DFT-r2SCAN gives the (10-2) surface of Gd2 O9 W2 (P2_1/c) a surface energy σ of 0.68 J/m².
DFT-r2SCAN predicts that aluminum trifluoride (Fd-3m) has an atomic volume of 14.0 Å^3/atom. Measurements on AlF3 (R-3c) find a volume of 10.92 Å³/atom (diffraction).
DFT-r2SCAN gives ordered Hg0.5Zn0.5Te (Pna2_1) a bulk elastic modulus of 44 GPa.
DFT-r2SCAN gives K1 O6 Sr1 Ta1 Ti1 (F-43m) (temperature: 300, grain: 20) a r2SCAN BTE lattice thermal conductivity along c at 300 K of 3.02 W/(m K).
DFT-HSE06 predicts that manganese(II) selenide (P6_3mc) has an atomic volume of 25.9 Å^3/atom. In experiments on it, the volume is 24.70 Å³/atom (diffraction).
DFT-r2SCAN predicts that BaSrF (P4/nmm) has a minimum principal-axis plasma energy ħω_p,min of 0.73 eV, a middle principal plasma frequency normalised by the highest of 1, a solar absorptance αs (flat surface) of 51 %, a luminous transmittance in daylight (10 nm film) of 66 %, a plasmonic figure of merit −ε′/ε″ at 633 nm of 0.77 and a reflectance (633 nm) of 49 %.
r²SCAN+U predicts that BaPb3Fe2Nb2O12 (Pmn21) has a maximum local magnetic moment of 3.90 μB, a net magnetization of 0.00 T and a FM stabilisation energy against the most favourable competing order of -174 meV per magnetic atom.
r²SCANh gives PbSeS (Ima2) a theoretical VBM–CBM gap of 0.61 eV.
DFT-r2SCAN gives the (001) surface of ordered Cd0.375Zn0.625Br2 (C2) a surface energy σ of 0.15 J/m².
Meep, on r²SCAN gives N1 Ta3 (Immm) an ER of the wire-grid polarizer (WGP) at 248 nm of 30.1 dB and a pass-axis transmittance of the wire grid at 248 nm of 46 %.
DFT-PBEsol gives Co1 Fe1 Si2 Th1 (I-4m2) a theoretical VBM–CBM gap of 0.00 eV.
DFT-r2SCAN predicts that N3 Th1 V1 (R3c) has a calculated density of 9.07 g/cc, an energy relative to competing phases of 15 meV/atom and a cohesive energy of 6.48 eV per atom.
DFT-r2SCAN predicts that hexagonal BaAl2O4 (P63) has a bulk elastic modulus of 92 GPa.
r²SCAN+rVV10 gives F2 O3 Sn4 (R3) a magnetization M of 0.00 μ_B/atom.
r²SCAN+U predicts that the (121) surface of orthoferrite samarium ferrite (Pnma) (remark: 4f levels left out) has an ionization potential (IP) of 5.86 eV.
DFT-r2SCAN predicts that Hg4 Rb1 (I4/mmm) has a calculated density of 9.22 g/cc, an energy relative to competing phases of 16 meV/atom, a cohesive energy of 0.74 eV per atom and a DOS at the Fermi level of 0.48 per eV per atom.
DFT-r2SCAN gives La2SnS5 (Pbam) a magnetization M of 0.00 μ_B/atom.
DFT-HSE06 gives Mn2GeO6 (C2/m) a formation energy from the elements of -1.60 eV per atom.
DFT-r2SCAN gives C1 Hf1 Ta1 W2 (P4/mmm) a magnetization M of 0.00 μ_B/atom.
r²SCAN+rVV10 gives Co1 Ge6 Na9 O18 (R3) (spin-unpolarized) an atomic volume of 12.2 Å^3/atom.
DD-RSH-CAM with spin-orbit coupling gives Be4 S5 Zn1 (I-4) a theoretical VBM–CBM gap of 4.75 eV.
rev-vdW-DF2 predicts that chlorine(I) oxide (Imm2) has a magnetization M of 0.00 μ_B/atom.
DFT-r2SCAN predicts that Dy1 H6 Mg1 Ni4 (F-43m) has an atomic volume of 8.6 Å^3/atom.
DFT-PBEsol gives the (001) surface of Hf1 Nb3 Ti2 (Cmmm) a surface energy σ of 2.15 J/m².